Calculations on BaAg₂GeS₄ in I4̄2m, No. 121 with HSE06 yield a calculated lowest direct bandgap of 2.17 eV.

With r2SCAN, we obtain for InAlO₃ in C2/m, No. 12 a bulk modulus of 163 GPa.

Calculations on Al₃Ge in Pmma, No. 51 with r2SCAN yield a heat of formation of 0.1 eV atom⁻¹.

Calculations on Ni₉Pt in I4/mmm, No. 139 with r2SCAN yield a heat of formation of 0.1 eV atom⁻¹. In the lab, Pt0.1Ni0.9 (alloy, Fm-3m) shows a formation enthalpy of -2.72 kJ/mol (298 K, solid solution, from solid Pt and Ni).

Calculations on AlGeSe₃ in R3̄, No. 148 with HSE06 yield a calculated lowest direct bandgap of 2.58 eV.

Calculations on AcCd₂Al₂ in I4/mmm, No. 139 with r2SCAN yield a calculated band-gap energy of 0.0 eV.

With isotropic Eliashberg theory in r2SCAN, we obtain for Ag3GaAl5 in P3m1 (spin-orbit: if heavy) an isotropic Eliashberg Tc of 0.9 K.

Calculations on the (100) surface of HgSnSe3 in C222 with r2SCAN+rVV10 yield a surface energy of 0.2 J/m2.

With r2SCAN+rVV10, we obtain for copper(II) thiocyanate in P1̄, No. 2 a highest magnetic moment on any atom of 0.48 μB, a Js of 0.00 T and an energy gain of the FM state over the most stable alternative spin configuration of -19 meV per magnetic atom. As measured, Cu(SCN)2 (P-1) has an ordered moment of 0.3 μB (for Cu, at 1.4 K, by neutron diffraction, on a powder).

With HSE06+D3, we obtain for Al5BiSb4 in R3m a calculated band-gap energy of 1.5 eV.

Calculations on Mg₃BiSb₅ in I2₁2₁2₁, No. 24 with derived from AMSET without the carriers' screening of phonons (r2SCAN's bands fitted to HSE06's, with spin-orbit coupling), and from the phonons' Boltzmann equation (r2SCAN+rVV10) yield a ZT_max (n-type, T = 900 K, κph scaled from 300 K) of 3.00.

With r2SCAN, we obtain for LiCa2NiN2 in P-4m2 (remark: the magnetic order is undecided) a net spin moment of 0.2 μB per atom.

With r2SCAN+rVV10, we obtain for InGaSe₃ in Cmc2₁, No. 36 a calculated density of 5.25 g/cc, an E_hull (compound itself excluded from the hull) of 47 meV atom⁻¹ and a cohesive energy (E_coh) of 3.40 eV atom⁻¹.

With r2SCAN, from the optical spectrum, we obtain for Sr2Cd17 in R-3m a free-carrier plasma frequency ωp of 4.34 eV.

Calculations on Sr₃NdGe₄O₁₂ in Im3̄m, No. 229 with r2SCAN+rVV10 (remark: 4f moments left out) yield a net spin moment of 0.0 μB per atom.

Calculations on the (0 0 1) surface plane of Ca₃Ag₄I₁₀ in P1̄, No. 2 with r2SCAN yield an E_vac − E_VBM of 6.5 eV.

Calculations on the (1 1 0) surface plane of Ti₂W₃Mo₅Re₄ in P4/mmm, No. 123 with PBEsol yield an E_vac − EF of 4.7 eV.

Calculations on Pd₂Cu₁₁Zn₇ in P4/mmm, No. 123 with r2SCAN yield an E_hull (compound itself excluded from the hull) of 16 meV atom⁻¹ and a Fermi-level density of states of 0.26 per eV per atom.

Calculations on Ra₂CuO₃ in Immm, No. 71 with r2SCAN+U yield a calculated Kane parameter Ep for the transition across the lowest direct bandgap of 1.04 eV, a calculated absorption onset offset E_onset − Eg of 0.13 eV, a birefringence at 589 nm of 1.669 and a RI at 589 nm of 1.90.

With r2SCAN, we obtain for CuHgCdInTe₄ in I4̄, No. 82 a heat of formation of -0.4 eV atom⁻¹.

With r2SCAN, with independent particles, we obtain for LaAsO in Cmcm, No. 63 a thin-film extinction coefficient (k) at λ = 193 nm of 1.84, a refractive index n of the film at 193 nm of 1.90 and a thickness for OD 3 at 193 nm of 58 nm.

Calculations on BiHfTi₂O₈ in P4̄2m, No. 111 with r2SCAN yield a heat of formation of -2.8 eV atom⁻¹.

Calculations on NaNi₃O₆ in C2/m, No. 12 with r2SCAN+U yield a bulk modulus of 73 GPa.

Calculations on magnesium cyanamide in R3̄m, No. 166 with r2SCAN yield a shear modulus μ of 31 GPa and an elastic modulus (E) of 85 GPa.